First-principles data

At the PBEsol level, B1 rubidium chloride (001) (thickness t = 9.8 Å) shows a theoretical VBM–CBM gap of 4.80 eV. Measurements on bulk RbCl (rocksalt, Fm-3m) find a band gap of 8.2 eV (80 K, direct, Γ15(3/2)-Γ1 interband threshold, optical absorption).
At the PBE0 level, MgCdCl4 (C2/m, No. 12) shows a theoretical VBM–CBM gap of 6.08 eV.
At the PBEsol level, the (010) surface of SrSnS3 (Pnma) (5.8 Å film) shows a theoretical VBM–CBM gap of 1.61 eV.
At the revTPSS level, chalcopyrite CuBS2 (110) (thickness t = 7.0 Å) shows a theoretical VBM–CBM gap of 1.50 eV. Measurements on CuBS2 (I-42d) find an optical gap of 3.61 eV (at an unstated temperature, by diffuse reflectance, on a powder).